Pb2(VO)3(SeO3)5 (Pnma) was studied in BLYP (remark: it relaxed far from the starting structure), where its spin contribution to the V magnetic moment equals 0.67 μB.
Within PBE0, spinel ZnFe2O4 (Fd-3m) is found to have a highest phonon frequency as q → 0 including the nonanalytic term of 681 cm-1.
orthorhombic InGdBa₂Se₅ (Cmc2₁, orthorhombic) was studied in vdW-DF-cx (remark: in its own antiferromagnetic order), where its magnetic moment per atom equals 0.00 Bohr magnetons per atom.
Within MACE-MPA-0 (a learned potential that was trained on PBE), at its own relaxed structure and not DFT's, tetragonal strontium peroxide (I4/mmm, tetragonal) is found to have a V/N of 14.8 Å^3/atom. As measured, it has a volume of 13.76 Å³/atom (diffraction).
L12 AlZr₃ was studied in HSE06+D3, where its B0 equals 114 GPa.
Within vdW-DF3-opt2, spinel cadmium chromite (Fd3̄m, cubic) (remark: in its own antiferromagnetic order) is found to have a magnetic moment per atom of 0.00 Bohr magnetons per atom.
Within PBEsol-1/2, mercury indium sulfide thiospinel (structure relaxed at the r²SCAN level) is found to have a calculated energy band gap of 1.71 eV. When it is measured, the band gap is 2.0 eV (spinel, 300 K, direct, optical).
orthorhombic CuTm₂BaO₅ (Pnma, orthorhombic) was studied in revPBE, where its V/N equals 13.9 Å^3/atom. As measured, it has a volume of 13.28 Å³/atom (diffraction).
tetragonal dicalcium magnesium disilicate (P4̄2₁m, tetragonal) was studied in PBE, where its B0 equals 85 GPa. Experimentally, it has a bulk modulus of 93.5 GPa (powder, synchrotron X-ray diffraction).
ScAlO3 perovskite (Pnma) was studied in revPBE+D3, where its B0 equals 213 GPa. Experimentally, ScAlO3 (Pnma) has a bulk modulus of 218 GPa (orthorhombic perovskite, 298 K).
Within BLYP, cubic silicon pyrophosphate (Pa3̄, cubic) is found to have a calculated Eg (direct) of 5.34 eV.
orthorhombic Fe₄O₅ (Cmcm, orthorhombic) was studied in rev-vdW-DF2, where its ΔHf equals -1.24 eV per atom.